DFT results

formula  space group  observed  theory  average volume per atom [Å³ per atom]
Ga1 Pt4 Zn7  P-1  -  DFT (r2SCAN)  14.8
Ni1 Rh1 Sc6  I4/mmm  -  DFT (r2SCAN)  20.7
In1 S5 Sr2 Zr1  Cmc21  -  DFT (r2SCAN)  23.6
Ba1 O7 Rb2 Ta2  I4/mmm  -  DFT (r2SCAN)  15.4
Cu2 La3 Ni1  Pnma  -  DFT (r2SCAN)  24.5
Al1 Ca1 Sn1  Pnma  -  DFT (r2SCAN)  25.0
LaPrH2Cl4  P-6m2  -  r2SCAN+rVV10  22.2
C14H16N14Zn  C2/m  volume = 10.85 Å³/atom (293 K, diffraction)  r2SCAN+rVV10  10.5
Pb1 Pd1 Yb1  P-62m  -  DFT (r2SCAN)  22.7
Eu1 Na2 O12 P4  P4/nbm  -  DFT (r2SCAN)  12.7
Ba1 Ga6 La2  P6/mmm  -  DFT (r2SCAN)  25.4
WRhPt  Imm2  -  DFT (r2SCAN)  14.7
Hf3 N1 Sc1  Pmn21  -  DFT (r2SCAN)  18.7
ScZnInGa  Pmmm  -  DFT (r2SCAN)  18.4
Y6PTe3S2  C2/m  -  r2SCAN+rVV10  25.1
N2 P1 Sb1 Ti4  P-6m2  -  DFT (r2SCAN)  13.3
Ag1 Cl4 Mn1 Rb1  P21/m  -  r2SCAN+U+rVV10  26.7
La3CuO2Se3  Pnma  -  DFT (r2SCAN)  21.0
H2 Pd1 Zr2  I4/mmm  -  DFT (r2SCAN)  12.9
Ba4 In1 Zn1  P4/mmm  -  r2SCAN+rVV10  44.9
BaAgP  Cmcm  BaAgP (P63/mmc): volume = 25.76 Å³/atom (diffraction)  r2SCAN+rVV10  27.1
Al4 Cu3 Fe1  P4/mmm  -  DFT (r2SCAN)  12.6
Cl12 Cs3 Sn4  Im-3m  -  r2SCAN+rVV10  33.6
Am2 Cl6 Tl1  P-31m  -  r2SCAN+rVV10  32.9